Simulation summary

r²SCAN run on half-Heusler LiZnAs (F-43m) finished: density = 4.75 g/cm^3, decomposition energy ΔEd (compound minus competing phases) = -123 meV per atom, E_coh per atom = 2.60 eV/atom [experiment: density 4.58 g/cm³ (zincblende)]
HSE06 run on Ba2YTaO6 (Fm-3m) finished: calculated bandgap energy = 5.0 eV [experiment: band gap 4.6 eV (powder, diffuse reflectance)]
r2SCAN+D4 run on TaNbSe2Cl2 (P3m1) finished: formation energy per atom = -1.3 eV/atom
r²SCAN run on MnP-type WP (Pnma) finished: formation energy per atom = -0.4 eV/atom
r2SCAN+rVV10 run on rhombohedral Cr2S3 finished: density = 3.93 g/cm^3, E_coh per atom = 4.40 eV/atom [experiment: density 3.92 g/cm³ (rhombohedral, theoretical density); Cr2S3 (phase not stated): cohesive energy 4.05 eV per atom (heats of formation)]
r²SCAN run on intermetallic Zr3Co (Cmcm) finished: volume = 20 A^3/atom [experiment: volume 19.83 Å³/atom (diffraction)]
HSE06 run on monoclinic KClO3 finished: calculated bandgap energy = 7.1 eV [experiment: band gap 8.0 eV (reflection and photoemission yield spectra)]
HSE06 run on BiSeBr (P3m1) finished: calculated minimum direct band gap = 1.87 eV [experiment: BiSeBr (Pnma): smallest direct gap 1.54 eV (film, room-temperature photoluminescence peak)]
r2SCAN+rVV10 run on Cs2TlSbI6 (R-3) finished: highest hole effective mass in any crystal direction = 0.25 mₑ, energy separation between the highest and second-highest valence bands at the VBM k-point = 1.31 eV, smallest vertical gap to the next band up among states near the conduction band edge = 0.00 eV, minimum splitting between the top two valence bands near the VBM = 1.20 eV, maximum electron or hole effective mass over all directions = 0.42 mₑ, DOS effective mass (electron or hole, whichever is larger) = 0.80 mₑ
PBEsol run on BaCu2GeAs (I4mm) finished: square-wire resistivity ρ (w = 8 nm, T = 300 K) = 53.1 μΩ·cm
r²SCAN run on scandium technetium carbide (ScTcC2) (P6_3/mmc) finished: density = 6.50 g/cm^3, E_coh per atom = 6.80 eV/atom, DOS at the Fermi level = 0.083 per eV per atom
r²SCAN run on potassium palladium telluride (K2Pd3Te4) (Fddd) finished: volume = 30 A^3/atom
r2SCAN, at 0 K, by one route run on NaTi2SbO6 (R3) finished: spontaneous polarization = 101.8 μC/cm2
r²SCAN run on intermetallic Pt3HgGa2 (P6/mmm) finished: net magnetization = 0.0 μ_B/atom
r2SCAN+rVV10 run on RbAlSiTe4 (I222) finished: net magnetization = 0.0 μ_B/atom
r²SCAN run on orthorhombic perovskite NdInO3 finished: volume = 14 A^3/atom
HSE06 run on LiLu(CN2)2 (C2/m) finished: volume = 12 A^3/atom
r2SCAN+rVV10 run on potassium thallium oxide (KTlO) (F-43m) finished: compression modulus = 21 GPa
r²SCAN run on ThSe (Cmcm) finished: net magnetization = 0.0 μ_B/atom
r2SCAN+rVV10 run on Cs2TeI2Cl4 (P-1) finished: volume = 36 A^3/atom
rev-vdW-DF2 run on Pb2GeBr6 (P-31m) finished: density = 5.31 g/cm^3, decomposition energy ΔEd (compound minus competing phases) = 23 meV per atom
r²SCAN run on Li5OBr3 (Immm) finished: density = 3.24 g/cm^3, E_coh per atom = 3.43 eV/atom
r²SCAN run on Ra2CaSi (P4/nmm) finished: volume = 44 A^3/atom
phonons alone in PBEsol, at 300 K run on YIr2Si2 (I4/mmm) finished: electron λ_mfp(300 K) = 10.4 nm